First-principles data

We ran DFT (PBEsol) on Nb<sub>4</sub>AlC<sub>2</sub>P (space group #187) and found that its bulk modulus K is 204 GPa.
When ordered Mg<sub>0.5</sub>Cd<sub>0.5</sub>ZnSiO<sub>4</sub> (space group #6) is calculated with hybrid DFT (HSE06), the theoretical bandgap is 4.08 eV.
When neutral nitrogen in an interstitial position (N<sub>i</sub>) in Cu<sub>5</sub>Si<sub>2</sub>S<sub>7</sub> (space group #5) (28 atoms per supercell) is calculated with optB88-vdW, the electronic density of states near the Fermi level (within about 0.4 eV) is 0.385 states/eV per atom.
We ran DFT (r2SCAN) on neutral phosphorus on the arsenic site (PAs) (site 2 of 4) in ordered AlP<sub>0.5</sub>As<sub>0.5</sub> (space group #160) (relative to the pure elements, supercell of 48 atoms) and found that its defect formation energy is -0.25 eV.
When Sr<sub>4</sub>CaBi<sub>2</sub>O<sub>2</sub> (space group #123) is calculated with DFT (PBEsol) (remark: doubtful), the average electronic part of the relative permittivity is 12.20 and the long-wavelength refractive index n<sub>∞</sub> averaged over polarisation directions is 3.492.
We ran hybrid DFT (HSE06) on RbIO<sub>2</sub>F<sub>2</sub> (space group #29) and found that its lattice parameter a is 8.705 Å, its lattice parameter b is 6.213 Å and its unit cell dimension c is 8.784 Å. Experiment gives it a = 8.567 Å (on the paper's own axes).
We ran r²SCAN+SOC on the (11-20) facet of Zr<sub>2</sub>N<sub>2</sub>Te (space group #194) (3.7 Å thick film) and found that its conduction band minimum below the vacuum level is 4.51 eV.
When the (010) facet of Y<sub>6</sub>PtZn<sub>5</sub> (space group #65) (7.4 Å thick film) is calculated with DFT (r2SCAN), the mean nearest-neighbor separation is 3.006 Å, the geometric slab thickness excluding atomic radii is 5.191 Å and the smallest interatomic separation is 2.981 Å.
When the (311) facet of face-centered cubic Pt (3.5 Å thick film) is calculated with DFT (PBEsol), the surface energy σ is 2.18 J/m2. In the lab, Pt (Fm-3m) shows a mean surface energy of 2.28 J/m² (polycrystal).
When the neutral tin vacancy (VSn) (site 2 of 3) in SrNb<sub>6</sub>Sn<sub>6</sub> (space group #191) (relative to the pure elements, supercell of 26 atoms) is calculated with DFT (PBEsol), the defect formation energy is 3.93 eV.
We ran DFT (r2SCAN) on the (010) facet of TaNi<sub>4</sub>Ga (space group #12) (11.7 Å thick film) and found that its surface energy σ is 2.56 J/m2.
When the (010) facet of SnHg<sub>3</sub>Se<sub>4</sub> (space group #31) (15.0 Å thick film) is calculated with hybrid DFT (HSE06), the surface energy σ is 0.05 J/m2.